Ca4PNBr2 (space group No. 10) was studied in r2SCAN, where its volume equals 23.8 Å³/atom.
Within r2SCAN+rVV10, KPdUSe3 (potassium palladium uranium selenide) (space group No. 63) is found to have a volume of 25.5 Å³/atom.
the Ti-Ni-Cu compound TiNi4Cu (space group No. 216) was studied in r2SCAN, where its volume equals 11.6 Å³/atom.
Ti6C4Sb (space group No. 63) was studied in r2SCAN, where its volume equals 12.5 Å³/atom.
Within r2SCAN, Cs8HfMo6O24 (cesium hafnium molybdenum oxide) (space group No. 12) is found to have a volume of 20.5 Å³/atom.
YCuAsO (space group P4/nmm) was studied in r2SCAN, where its volume equals 16.3 Å³/atom.
Within r2SCAN, HfPd7P2 (hafnium palladium phosphide) (space group No. 139) is found to have a volume of 15.5 Å³/atom.
Within r2SCAN+rVV10, K3InBi2 (space group Ibam) is found to have a volume of 40.9 Å³/atom.
Mg2ScPaN4 (magnesium scandium protactinium nitride) (space group No. 10) was studied in r2SCAN, where its volume equals 12.3 Å³/atom.
Within r2SCAN, the Nb-Mn-Ni compound NbMnNi14 (space group No. 123) is found to have a volume of 11.1 Å³/atom.
In the lab, C2H6AlCl3Te (Pbcm) shows a volume of 16.57 Å³/atom (100 K, diffraction). C2H6AlCl3Te (space group No. 57) was studied in r2SCAN+rVV10, where its volume equals 16.0 Å³/atom.
Within r2SCAN, La3TiIn12 (space group P4/mmm) is found to have a volume of 25.7 Å³/atom.
Within r2SCAN, BaPa2O6 (barium protactinium oxide) (space group No. 164) is found to have a volume of 14.8 Å³/atom.
BaAg2SnF8 (barium silver tin fluoride) (space group No. 10) was studied in r2SCAN, where its volume equals 16.0 Å³/atom.
Within r2SCAN, C15 Cr2Hf is found to have a volume of 15.7 Å³/atom.
Within r2SCAN, Y4PTeS2 (space group No. 10) is found to have a volume of 23.6 Å³/atom.
Nd2Cu2O5 (neodymium copper oxide) (space group No. 55) was studied in r2SCAN+U, where its volume equals 12.0 Å³/atom.
the Ca-Au-Zn compound CaAu10Zn2 (space group No. 69) was studied in r2SCAN, where its volume equals 18.4 Å³/atom.
C21H17N (space group P-1) was studied in r2SCAN+rVV10, where its volume equals 9.3 Å³/atom.
EuCm(PO4)2 (space group No. 119) was studied in r2SCAN, where its volume equals 12.8 Å³/atom.
Ca2CuAu3 (space group Fmmm) was studied in r2SCAN, where its volume equals 21.8 Å³/atom.
Within r2SCAN, the Mn-Pt-Ga compound MnPt3Ga (space group No. 15) is found to have a volume of 14.9 Å³/atom.
LiAc2BiO6 (space group P21/c) was studied in r2SCAN, where its volume equals 14.3 Å³/atom.
the Ba-Ca-Zn compound BaCa3Zn (space group No. 11) was studied in r2SCAN, where its volume equals 42.4 Å³/atom.